Calculated properties

According to r2SCAN+rVV10, ZrReSe4 [C2/m] has a lattice constant a of 12.19 Å, a lattice constant b of 6.952 Å, a lattice constant c of 6.717 Å, a density of 7.248 g/cm³, a mean distance to the nearest neighbour of 2.558 Å and a β of the conventional cell of 107.3 °. According to rVV10, 2H-tantalum diselenide has a lattice constant a of 3.496 Å and a lattice constant c of 13.09 Å. Measurements on TaSe2 (P63/mmc) find a = 3.437 Å (2H). At the r²SCAN level, Pt3Al [Pm-3m] shows a lattice constant a of 3.889 Å. Experiment gives it a = 3.877 Å (L1_2). At the r²SCAN level, BZrN2Cl [I-4m2] shows a lattice constant a of 3.954 Å and a lattice constant c of 8.814 Å. At the PBEsol level, AgNi2IO6 [R3] shows a lattice constant a of 5.288 Å and a lattice constant c of 13.53 Å. According to PBEsol, Pb7S5Se2 [Cm] has a lattice constant a of 7.293 Å, a lattice constant b of 12.64 Å and a lattice constant c of 24.21 Å. According to r²SCAN, a lithium atom occupying a hafnium lattice site in rock-salt hafnium nitride (12.5% Li doping) has a lattice constant a of 4.488 Å, a mean distance from the doped site to its 6 nearest neighbours of 2.277 Å and a change in volume per atom of -1.568 %. At the r²SCAN level, an arsenic atom occupying a sulfur lattice site in HgZnC4N4S4 [P1] (on 1 of 8 sublattice sites) shows a lattice constant a of 4.728 Å, a lattice constant b of 8.265 Å, a lattice constant c of 8.168 Å, a mean distance from the doped site to its nearest neighbour of 1.881 Å and a change in volume per atom of 3.072 %. At the r²SCAN level, a tin atom occupying a silicon lattice site in A15 Nb3Si (on 1 of 8 sublattice sites) shows a lattice constant a of 5.127 Å, a mean distance from the doped site to its 12 nearest neighbours of 2.948 Å and a change in volume per atom of 1.664 %. At the r²SCAN level, SrPt4P6 [C2/c] shows a lattice constant a of 8.298 Å, a lattice constant b of 8.017 Å and a lattice constant c of 11.50 Å. When it is measured, a = 8.252 Å (X-ray diffraction, on the paper's own axes). According to r²SCAN, Zr2NbSi2 [P4/mbm] has a lattice constant a of 6.882 Å, a lattice constant c of 3.749 Å, a density of 6.200 g/cm³, a mean distance to the nearest neighbour of 2.594 Å and a shortest distance between two atoms of 2.421 Å. At the r²SCAN level, RuPt2CuAl8 [P422] shows a lattice constant a of 5.960 Å and a lattice constant c of 5.294 Å. At the r²SCAN level, C substituting for N (site 2 of 3) in Sc4In3N7 [R3] (1 in 14) shows a lattice constant a of 8.564 Å, a lattice constant c of 7.940 Å, a mean distance from the doped site to its 6 nearest neighbours of 2.298 Å and a change in volume per atom of 0.896 %. According to r²SCAN, an aluminum atom occupying a magnesium lattice site in MgZn3O4 [Cmcm] (on 1 of 4 sublattice sites) has a lattice constant a of 7.840 Å, a lattice constant b of 7.757 Å, a lattice constant c of 6.486 Å, a mean distance from the doped site to its 4 nearest neighbours of 1.792 Å and a change in volume per atom of -0.093 %. According to r²SCAN, a manganese atom occupying an osmium lattice site (site 2 of 2) in osmium disilicide [Cmce] (on 1 of 8 sublattice sites) has a lattice constant a of 10.13 Å, a lattice constant b of 8.088 Å, a lattice constant c of 8.196 Å, a mean distance from the doped site to its 8 nearest neighbours of 2.447 Å and a change in volume per atom of -0.930 %. According to r²SCAN, an indium atom occupying a zinc lattice site in SrZn2 [P6/mmm] (on 1 of 24 sublattice sites) has a lattice constant a of 4.510 Å, a lattice constant c of 4.320 Å, a mean distance from the doped site to its 3 nearest neighbours of 2.702 Å and a change in volume per atom of 1.198 %. At the r²SCAN level, Ba substituting for Sr in SrCa2Ga2 [I4/mmm] (1 in 5) shows a lattice constant a of 4.931 Å, a lattice constant c of 12.94 Å, a mean distance from the doped site to its 16 nearest neighbours of 3.907 Å and a change in volume per atom of 1.194 %. According to r²SCAN, chrome carbide [Cmcm] has a lattice constant a of 2.810 Å, a lattice constant b of 9.174 Å and a lattice constant c of 6.840 Å. According to PBEsol, a carbon atom occupying a nitrogen lattice site (next to 4 B) in AlBN2 [C222] (biaxially strained by +3% in the (110) plane ({100} in cubic notation), substituted fraction 1/16) has a lattice constant a of 3.867 Å, a lattice constant b of 4.068 Å, a lattice constant c of 8.470 Å, a mean distance from the doped site to its 4 nearest neighbours of 1.689 Å and a change in volume per atom of 0.627 %. At the r2SCAN+rVV10 level, a boron atom occupying an antimony lattice site (site 2 of 2) in hexagonal GST-147 (on 1 of 12 sublattice sites) shows a lattice constant a of 4.245 Å, a lattice constant c of 24.28 Å, a mean distance from the doped site to its 6 nearest neighbours of 3.121 Å and a change in volume per atom of -0.581 %. At the HSE06 level, Mg2MnSe3 [Imm2] (remark: not the ground state) shows a lattice constant a of 4.209 Å, a lattice constant b of 12.60 Å, a lattice constant c of 5.936 Å, a density of 3.592 g/cm³, a mean distance to the nearest neighbour of 2.570 Å and a shortest distance between two atoms of 2.567 Å. At the r²SCAN level, a palladium atom occupying an iridium lattice site in TiFeIrGa [F-43m] (on 1 of 8 sublattice sites) (remark: doubtful) shows a lattice constant a of 5.969 Å, a mean distance from the doped site to its 8 nearest neighbours of 2.592 Å and a change in volume per atom of 0.640 %. According to r²SCAN, Ru3CuAl2 [P-3m1] has a lattice constant a of 4.202 Å, a lattice constant c of 5.123 Å, a density of 8.920 g/cm³, a mean distance to the nearest neighbour of 2.551 Å and a shortest distance between two atoms of 2.546 Å. According to r²SCAN, Se substituting for As in FrRb2Ag3As2 [R-3m] (1 in 8) has a lattice constant a of 6.254 Å, a lattice constant c of 22.13 Å, a mean distance from the doped site to its 3 nearest neighbours of 2.634 Å and a change in volume per atom of -0.252 %. According to PBEsol, FePtPd2 [P4/mmm] has a lattice constant a of 3.824 Å and a lattice constant c of 3.861 Å. At the r²SCAN level, a zinc atom occupying an aluminum lattice site in TiAlN2 [I-42d] (on 1 of 8 sublattice sites) shows a lattice constant a of 4.520 Å, a lattice constant c of 8.913 Å, a mean distance from the doped site to its 4 nearest neighbours of 2.039 Å and a change in volume per atom of 0.779 %. According to r²SCAN, Pb substituting for Ge in MnGaGe [P4/nmm] (25% Pb) has a lattice constant a of 4.180 Å, a lattice constant c of 5.994 Å, a mean distance from the doped site to its 9 nearest neighbours of 2.858 Å and a change in volume per atom of 10.23 %. According to r²SCAN, a zinc atom occupying an indium lattice site in Mg6In2Ga [P-62m] (on 1 of 6 sublattice sites) has a lattice constant a of 7.970 Å, a lattice constant c of 3.490 Å, a mean distance from the doped site to its 11 nearest neighbours of 3.024 Å and a change in volume per atom of -1.566 %. At the r²SCAN level, TiV5Pd2 [P-4m2] shows a lattice constant a of 4.812 Å and a lattice constant c of 4.837 Å. According to r²SCAN, a hydrogen atom occupying an oxygen lattice site (site 3 of 3) in tantalum pentoxide [Cmmm] (10% H doping) has a lattice constant a of 3.884 Å, a lattice constant b of 12.89 Å, a lattice constant c of 3.848 Å, a mean distance from the doped site to its 2 nearest neighbours of 1.918 Å and a change in volume per atom of -0.191 %. According to rVV10, SbS [P-3m1] has a lattice constant a of 4.054 Å and a lattice constant c of 22.26 Å. According to r²SCAN, LiRhS2 [P-3m1] has a lattice constant a of 3.561 Å, a lattice constant c of 5.696 Å, a density of 4.617 g/cm³, a mean distance to the nearest neighbour of 2.450 Å and a shortest distance between two atoms of 2.393 Å.